formula & space group & system & experiment & method & result \\
\hline
orthorhombic AlBSb2 & No. 38 & - & - & rVV10 & mass density 4.647 g/cm³; average nearest-neighbor distance 2.413 Å; lattice parameter a 5.974 Å; unit cell dimension b 3.811 Å; lattice parameter c 26.48 Å; Sb-site bond distance averaged over the first neighbor shell 2.378 Å \\
rhombohedral Co7Mo3Nb3 & No. 160 & - & - & LDA & wavenumber of the lowest-lying optical phonon at the Brillouin zone centre (negative if imaginary) 95.01 1/cm \\
δ′-NbN & P63/mmc & +3% uniaxial strain along [0001], other dimensions held & unstrained NbN (δ, cubic, Fm-3m): band gap = 0 eV (a metal, no gap) & PBE & calculated Eg 0.00 eV \\
orthorhombic In5P2As3 & No. 44 & (010) plane strained biaxially by +1.5% & In5P2As3 (alloy, F-43m): band gap = 0.79 eV (film, 77 K, photoluminescence) & LDA & calculated Eg 0.00 eV \\
monoclinic FePS3 & No. 12 & (001) plane strained biaxially by +2.25% & unstrained FePS3 (monoclinic layered, C2/m): ordered moment = 4.52 μB (single crystal, for Fe, 2 K, single-crystal neutron diffraction) & r2SCAN+rVV10 & largest on-site spin moment 3.534 Bohr magnetons \\
RbNaLi2O2 & Pmn21 & +1.2% uniaxial strain along [001] & - & PBEsol & lattice parameter a 3.437 Å; unit cell dimension b 6.096 Å; lattice parameter c 9.083 Å; mass density 2.693 g/cm³; average nearest-neighbor distance 2.101 Å; shortest Na–neighbor distance in the first coordination shell 2.252 Å \\
monoclinic In2Ca2O5 & No. 15 & - & - & SevenNet-l3i5 (machine-learned potential) & volume 14.2 A^3/atom \\
orthorhombic Pd2Mn & No. 62 & under uniaxial strain of +0.5% in the [001] direction & unstrained Pd2Mn (orthorhombic, Pnma): ordered moment = 4 μB (powder, for Mn, sample with 32 at% Mn, neutron diffraction) & PBE & density of electronic states g(E) within roughly 0.4 eV on either side of the Fermi level 0.477 states/eV per atom; largest on-site spin moment 3.780 Bohr magnetons \\